- Ca<sub>3</sub>Bi<sub>3</sub>As<sub>2</sub>PSe<sub>2</sub>S [P1, #1]: GGA-PBEsol longitudinal sound speed in the polycrystalline material 4.110 km s⁻¹, v<sub>t</sub> (polycrystal) 2.384 km s⁻¹, Debye characteristic temperature from elastic data 267.3 K
- Hf<sub>3</sub>Pb [Pm-3m, #221]: PET-OMat-S (machine-learned potential) longitudinal sound speed in the polycrystalline material 3.033 km s⁻¹, v<sub>t</sub> (polycrystal) 1.341 km s⁻¹, Debye characteristic temperature from elastic data 159.8 K
- RhZnSb [F-43m, #216]: PET-OMat-S (machine-learned potential) longitudinal sound speed in the polycrystalline material 3.944 km s⁻¹, v<sub>t</sub> (polycrystal) 1.317 km s⁻¹, Debye characteristic temperature from elastic data 166.2 K
- Ti4Fe2As3 [Amm2]: GGA-PBEsol longitudinal sound speed in the polycrystalline material 6.179 km s⁻¹, v<sub>t</sub> (polycrystal) 3.258 km s⁻¹, Debye characteristic temperature from elastic data 450.5 K
- cobalt monoaluminide (CoAl) [P2<sub>1</sub>3, #198]: r²SCAN longitudinal sound speed in the polycrystalline material 7.330 km s⁻¹, v<sub>t</sub> (polycrystal) 4.212 km s⁻¹, Debye characteristic temperature from elastic data 612.5 K [experiment: CoAl (Pm-3m): Debye temperature = 630 K (calorimetric, adiabatic low-temperature calorimetry)]
- inverse Heusler Fe<sub>2</sub>CoAl: r²SCAN (remark: doubtful) longitudinal sound speed in the polycrystalline material 5.874 km s⁻¹, v<sub>t</sub> (polycrystal) 2.887 km s⁻¹, Debye characteristic temperature from elastic data 425.7 K
- Ni4AgPdSn8 [C2/m]: GGA-PBEsol longitudinal sound speed in the polycrystalline material 4.383 km s⁻¹, v<sub>t</sub> (polycrystal) 2.316 km s⁻¹, Debye characteristic temperature from elastic data 288.4 K
- RhCoZnAl [F-43m, #216]: SevenNet-l3i5 (machine-learned potential) longitudinal sound speed in the polycrystalline material 5.776 km s⁻¹, v<sub>t</sub> (polycrystal) 2.603 km s⁻¹, Debye characteristic temperature from elastic data 372.6 K